Calculated properties

According to DFT-r2SCAN, SnGeS3Se (P1, No. 1) has a volume of 27.5 Å³/atom.
At the DFT-PBE level, rutile VO2 shows a volume of 10.0 Å³/atom. When it is measured, the volume is 9.77 Å³/atom (diffraction).
At the DFT (LDA) level, V3Sb2 (R-3m) shows a volume of 17.0 Å³/atom.
According to r2SCAN+D3(BJ), In3Al3SbP2As3 (P31m) has a volume of 25.3 Å³/atom.
According to DFT-PBE, Na2LaLuO4 (I-4m2, No. 119) has a volume of 14.6 Å³/atom.
At the PBE+SOC level, ordered KI0.75Cl0.25 (Pm-3m, No. 221) shows a volume of 43.1 Å³/atom.
According to PET-MAD-S 1.6 (machine-learned potential), TiW5 (Cmmm) has a volume of 16.0 Å³/atom.
At the DFT-PBEsol level, Hf5Zr (P-6m2, No. 187) shows a volume of 21.7 Å³/atom.
At the DFT-r2SCAN level, Ga5AlSb4As2 (C2) shows a volume of 26.7 Å³/atom.
According to DFT-PBE, ErTlSeTe (R3m, No. 160) has a volume of 32.1 Å³/atom.
According to PET-OMat-S (machine-learned potential), Ga8AlInAs10 (P-4, No. 81) has a volume of 24.3 Å³/atom.
According to DFT-PBEsol, Cd2Zn3S4Se (R3m) has a volume of 22.0 Å³/atom.
At the PBE+D3(BJ) level, Bi2SSeTe (R3m, No. 160) shows a volume of 28.7 Å³/atom.
According to PET-OMAD-S (machine-learned potential), D03 Mg3La has a volume of 26.0 Å³/atom. Experimentally, Mg3La (Fm-3m) has a volume of 26.29 Å³/atom (diffraction).
At the vdW-DF-C09 level, r-BN (R3m) shows a volume of 8.4 Å³/atom. Measurements on BN (F-43m) find a volume of 5.91 Å³/atom (diffraction).
According to PET-OMat-S+D3(BJ) (machine-learned potential), K8SnPbI12 (P2/m) has a volume of 40.3 Å³/atom.
At the MEAM (force field) level, B19 MoPt shows a volume of 14.8 Å³/atom.
At the DFT-PBE level, KYC4 (C2/m, No. 12) shows a volume of 18.3 Å³/atom.
At the PET-OMAD-S (machine-learned potential) level, AlP (R-3m) shows a volume of 21.0 Å³/atom.
At the PET-OMAD-S (machine-learned potential) level, K2NiF4-type Ba2SnO4 shows a volume of 16.3 Å³/atom. In the lab, it shows a volume of 16.17 Å³/atom (diffraction).
At the rev-vdW-DF2 level, C (Fmmm) shows a volume of 8.8 Å³/atom. Experimentally, it has a volume of 8.74 Å³/atom (diffraction).
At the MACE-MPA-0 (machine-learned potential) level, Lu2GeSiO7 (Cm, No. 8) shows a volume of 13.2 Å³/atom.
At the PET-OMat-S (machine-learned potential) level, MgLa2TiO6 (R-3) shows a volume of 12.4 Å³/atom. As measured, MgLa2TiO6 (P21/c) has a volume of 12.10 Å³/atom (diffraction).
According to DFT-PBEsol, Li2AlInSe4 (I-4, No. 82) has a volume of 24.5 Å³/atom.